Simulation summary

Calculations on Pb3Si [P63mc] with DFT-PBE yield a ΔHf of 0.40 eV atom⁻¹.

With MACE-MPA-0 (machine-learned potential), we obtain for Pb2ZrHfO6 [Pmm2] a volume of 14.9 Å³/atom.

With DFT-PBEsol, we obtain for triclinic AsNbO4 [P-1, No. 2] a bulk elastic modulus of 43 GPa.

With PBE+D3(BJ), we obtain for PtSSe [P63mc] (remark: doubtful: the gap is so narrow that the bands may be crossed or inverted) a theoretical energy band gap of 0.07 eV.

With SevenNet-l3i5+D3(BJ) (machine-learned potential), we obtain for AlB2N3 [P63/mmc] (at 6 GPa) (remark: without LO-TO splitting) a highest phonon wavenumber at q = 0 (without LO–TO splitting) of 1422 1/cm.

Calculations on hexagonal Gd2O2S [P-3m1] with DFT-PBEsol yield a volume of 16.7 Å³/atom. As measured, Gd2O2S (P-3m1) has a volume of 17.12 Å³/atom (diffraction).

Calculations on monoclinic ClH2Li2Sb [Pm, No. 6] (external pressure of 5 GPa) with DFT-PBE yield a volume of 14.4 Å³/atom.

With EAM (force field), we obtain for orthorhombic AgMo2Pt [Pmm2, No. 25] (-3.6% [010] uniaxial strain) an energy relative to the unstrained structure of 11.95 meV/atom and a σ (uniaxial, tension positive) of -6.306 GPa.

With DFT (r2SCAN), we obtain for LaBiAl2O6 [P-3m1] a harmonic average of the effective mass of holes over crystal directions of 1.994 m_0.

Calculations on tetragonal Fe7MnNi5Pt [P4mm, No. 99] with MACE-MPA-0 (machine-learned potential) yield a volume of 11.8 Å³/atom.

Calculations on Se [P3121] (-0.8% biaxial strain in the (0001) plane) with SevenNet-l3i5+D3(BJ) (machine-learned potential) yield an energy relative to the unstrained structure of 0.380 meV/atom and a ⟨σ∥⟩ (tension positive) of -0.307 GPa.

Calculations on cubic ScSi4Sn3 [Pm-3m, No. 221] (-1.5% biaxial strain parallel to (001)) with PET-OMat-S (machine-learned potential) yield an energy relative to the unstrained structure of 6.217 meV/atom and a ⟨σ∥⟩ (tension positive) of -3.200 GPa.

Calculations on monoclinic GeHfO8SnZr [Pm, No. 6] (-1.5% [001] uniaxial strain) with WC yield a theoretical energy band gap of 2.09 eV.

Calculations on hexagonal CoLa2P2Se [P-6m2, No. 187] with DFT-PBEsol yield a ΔHf of -0.64 eV atom⁻¹.

Calculations on Sc7InN8 [C2/m] with PET-OMat-S (machine-learned potential) yield a ΔHf of -1.68 eV atom⁻¹.

With PET-OMAD-S (machine-learned potential), we obtain for Tl2Al5 [C2/m] a polycrystalline shear modulus in the Voigt-Reuss-Hill approximation of 12.65 GPa and an E_VRH of 34.82 GPa.

With DFT-PBEsol, we obtain for monoclinic Br3CuIn [P21/c, No. 14] a crystal density of 5.642 g/cm³, an avg. NN distance rNN of 2.566 Å, an a-axis lattice constant of 4.021 Å, a unit cell dimension b of 13.35 Å, a lattice constant c of 9.198 Å and a lattice angle β of the conventional cell of 94.38 degrees.

With DFT (r2SCAN), we obtain for perovskite cesium cadmium fluoride a volume of 18.1 Å³/atom.

With SevenNet-0 (machine-learned potential), we obtain for PdCo3Si8 [Cmmm] (remark: without LO-TO splitting) a highest phonon wavenumber at q = 0 (without LO–TO splitting) of 375 1/cm.

Calculations on monoclinic Al2As3GaInSb [Cm, No. 8] (Cm-type order, 46% pairs of dissimilar atoms) with DFT (LDA) (remark: doubtful: it includes the strain energy of another functional's geometry) yield a total energy with respect to the Cm configuration with 54% unlike-atom pairs of 0.311 meV/atom.

With DFT-PBEsol, we obtain for rhombohedral LuS2Tl [R-3m, No. 166] a crystal density of 7.680 g/cm³, an avg. NN distance rNN of 2.791 Å, an a-axis lattice constant of 3.871 Å, a lattice constant c of 22.17 Å and an average of the 6 shortest interatomic distances from the Lu site of 2.667 Å. In the lab, LuS2Tl (R-3m) shows a = 3.98, c = 22.59 Å (alpha-NaFeO2 type).

Calculations on trigonal ordered GaSe0.125S0.875 [P3m1, No. 156] (external pressure of 2 GPa) with HSE06@PBE yield a theoretical minimum direct band gap of 2.443 eV.

With PBE+U, we obtain for orthorhombic O8S2VY [Aem2, No. 39] an a-axis lattice constant of 10.59 Å, a unit cell dimension b of 7.266 Å and a lattice constant c of 8.188 Å.

Calculations on cubic lead sulfide [Fm-3m, No. 225] (lattice fixed to that of PbSe) with r²SCAN+rVV10 yield a polycrystalline shear modulus in the Voigt-Reuss-Hill approximation of 27.78 GPa, an E_VRH of 67.46 GPa, a C11 of 93.79 GPa, a C12 of 12.10 GPa and a C44 of 21.37 GPa. As measured, unstrained PbS (Fm-3m) has a C12 of 29.8 GPa (300 K) and a C44 of 25 GPa (single crystal). As measured, unstrained PbS (cubic, Fm-3m) has a shear modulus of 33 GPa (293 K, polycrystal average from single-crystal data). As measured, unstrained PbS (galena, Fm-3m) has a Young's modulus of 83.3 GPa (isotropic mean value for mineral) and a C11 of 127 GPa (single crystal, 298 K).

Calculations on monoclinic yttrium tantalate [P21, No. 4] with MACE-MPA-0 (machine-learned potential) yield a bulk elastic modulus of 157 GPa.

Calculations on orthorhombic tantalum pentoxide [Cmmm, No. 65] (+4.5% biaxial strain parallel to (001)) with r²SCAN+rVV10 yield a theoretical minimum direct band gap of 3.172 eV. Experiment gives unstrained Ta2O5 (Amm2) a band gap of 4.0 eV (powder, diffuse reflectance).

Calculations on cubic AlB3N4 [P-43m, No. 215] (+3% [111] uniaxial strain) with GW (G₀W₀@PBEsol) yield a theoretical minimum direct band gap of 4.983 eV.

With GLLB-SC, we obtain for Ga2AlN3 [P3m1] (+4.5% shear strain between [1-100] and [0001]) an electron band mass of 0.21 m_0.

With DFT (r2SCAN), we obtain for orthorhombic B4N3P [Pmm2, No. 25] an electron band mass of 0.60 m_0.

With AM05, we obtain for trigonal CGa2O [P3m1, No. 156] a volume of 12.3 Å³/atom.

With GW (G₀W₀@PBE), we obtain for orthorhombic hafnium silicate [Cmmm, No. 65] (+2.4% biaxial strain parallel to (001)) a theoretical energy band gap of 3.50 eV. In experiments on unstrained HfSiO4 (amorphous), the band gap is 6.0 eV.

Calculations on HfSnSe4 [R-3m] with DFT-PBE yield a density of states within about 0.2 eV of the Fermi energy of 0.371 states/eV per atom.